Calculated properties

Compound & Symmetry & Case & experimental value & Functional & Remark & Result \\
\hline
Pb2ZrSnO6 & Pmm2 & - & - & DFT (PBEsol) & - & density 8.494 g/cm³; mean distance to the nearest neighbour 2.129 Å; lattice constant a 4.109 Å; lattice constant b 8.174 Å; lattice constant c 4.193 Å; mean distance from the Sn site to its 5 nearest neighbours 2.046 Å \\
elpasolite cesium lithium yttrium chloride & Fm-3m & +2% uniaxial strain along [110] & unstrained Cs2LiYCl6 (Fm-3m): volume 28.82 Å³/atom (diffraction) & DFT (PBEsol) & - & volume 28.1 Å³/atom \\
CuPt-ordered GaP0.5As0.5 & - & - & - & GFN1-xTB (tight binding) & - & lowest optical phonon at the zone centre (negative if imaginary) 58.79 cm⁻¹ \\
BiRuAl2O6 & R3 & on the lattice of BiRuFe2O6 & - & DFT (PBEsol) & - & mean distance to the nearest neighbour 1.969 Å; mean distance from the Al site to its first shell of neighbours 1.951 Å \\
Ge2Bi2Te5 & Cm & -1% biaxial strain in the (100) plane & - & DFT (PBE) & - & volume 33.2 Å³/atom \\
ordered AlP0.5Sb0.5 & P4/mmm & at 1.5 GPa & - & r2SCAN+D3(BJ) & - & density of states within about 0.2 eV of the Fermi level 0.459 states/eV per atom \\
YTaSe4 & P-6m2 & - & - & r2SCAN+rVV10 & doubtful: it includes the strain energy of another functional's geometry & energy of formation -1.02 eV/atom \\
Mg4PbP2As2 & P4/mmm & - & - & r2SCAN meta-GGA & - & computed band gap 0.00 eV \\
Zn3O2S & Imm2 & at 3 GPa & - & DFT (PBE) & - & lattice constant a 3.446 Å; lattice constant b 10.34 Å; lattice constant c 4.764 Å; density 5.089 g/cm³; mean distance to the nearest neighbour 2.042 Å; shortest distance from Zn to its first shell of neighbours 1.992 Å \\
ordered Ga0.75Al0.25N & P3m1 & at 5 GPa & Ga0.75Al0.25N (alloy, P63mc): band gap 3.95 eV (film, 106 nm, 300 K, spectroscopic ellipsometry) & r2SCAN meta-GGA & - & computed band gap 3.15 eV \\
KInP2S7 & C2 & +3% biaxial strain in the (010) plane & unstrained KInP2S7 (C2): volume 24.74 Å³/atom (diffraction) & r2SCAN meta-GGA & - & volume 26.7 Å³/atom \\
Ga5AlN6 & P31m & +1.5% biaxial strain in the (0001) plane, other dimensions held & - & HSE06@PBE & - & computed smallest direct gap 3.083 eV \\
AuSn2Bi2 & C222 & - & - & DFT (PBEsol) & - & volume 27.1 Å³/atom \\
TiWN2 & P-6m2 & +1% biaxial strain in the (0001) plane & - & DFT (PBEsol) & - & lattice constant a 2.896 Å; lattice constant c 5.388 Å; density 11.02 g/cm³; mean distance to the nearest neighbour 2.137 Å; shortest distance from N to its first shell of neighbours 2.128 Å; longest distance from N to its first shell of neighbours 2.167 Å \\
Sc2In2AlN5 & C2/m & +1.5% uniaxial strain along [010] & - & DFT (PBEsol) & - & volume 11.3 Å³/atom \\
GaAlB2Sb4 & Pmm2 & - & - & r2SCAN meta-GGA & doubtful & density of states within about 0.2 eV of the Fermi level 0.356 states/eV per atom \\
SnSi7C8 & Cm & at 6 GPa & - & GFN1-xTB (tight binding) & - & volume 11.2 Å³/atom \\
Ti2AlC MAX phase & P63/mmc & - & density 4.1 g/cm³ (211 MAX phase), a = 3.04, c = 13.6 Å (powder, XRD) & DFT (PBE) & - & density 3.999 g/cm³; mean distance to the nearest neighbour 2.305 Å; lattice constant a 3.067 Å; lattice constant c 13.74 Å; mean distance from the Ti site to its 3 nearest neighbours 2.109 Å \\
Al2NP & R3m & +1.5% biaxial strain in the (0001) plane & - & PBEsol0 & - & computed smallest direct gap 0.936 eV \\
ordered InSe0.75S0.25 & P3m1 & - & - & MACE-MPA-0+D3(BJ) (machine-learned potential) & - & energy of formation -0.52 eV/atom \\
ScInBN3 & P3m1 & - & - & LAK & - & mean electron mass 0.41 m_e \\
Mg2GeSiN4 & Pc & at 10 GPa & - & DFT (PBEsol) & without LO-TO splitting & top optical phonon 924 cm-1 \\
PbAl2TiO6 & I-42m & - & - & HSE03 & - & computed smallest direct gap 2.072 eV \\
MnFe3 & P-6m2 & - & - & DFT (PBE) & - & volume 10.3 Å³/atom \\
B2 CoFe & Pm-3m & at 3 GPa & CoFe (CsCl type (B2), Pm-3m) at ambient pressure: saturation moment per atom 2.35 μB (atomically ordered) & DFT (PBEsol) & - & net moment 2.22 μB/atom \\
SnGe3SSe3 & Pmm2 & - & - & PET-OMat-S (machine-learned potential) & without LO-TO splitting & top optical phonon 218 cm-1 \\
LaY3O6 & R3 & -1% biaxial strain in the (0001) plane & - & HSE06@PBE & - & computed smallest direct gap 6.446 eV \\
Mg2Cd2SSeTe2 & Pmm2 & -0.5% biaxial strain in the (001) plane & - & r2SCAN meta-GGA & - & lattice constant a 4.374 Å; lattice constant b 8.794 Å; lattice constant c 6.180 Å; density 4.468 g/cm³; mean distance to the nearest neighbour 2.608 Å; shortest distance from Mg to its first shell of neighbours 2.499 Å \\
RuCrO4 & Pc & - & - & PBE+U & - & largest spin moment on one atom 2.870 μB \\
6H-silicon carbide & P63mc & +2% biaxial strain in the (0001) plane & - & Tersoff (force field) & - & energy relative to the unstrained cell 14.70 meV/atom; mean in-plane stress, positive in tension 10.95 GPa \\
TiSi2O6 & C222 & -0.8% uniaxial strain along [010] & - & DFT (PBE) & without LO-TO splitting & top optical phonon 1131 cm-1 \\
PtNiTe2 & P-3m1 & +0.75% uniaxial strain along [1-100] & - & DFT (PBE) & - & volume 20.4 Å³/atom \\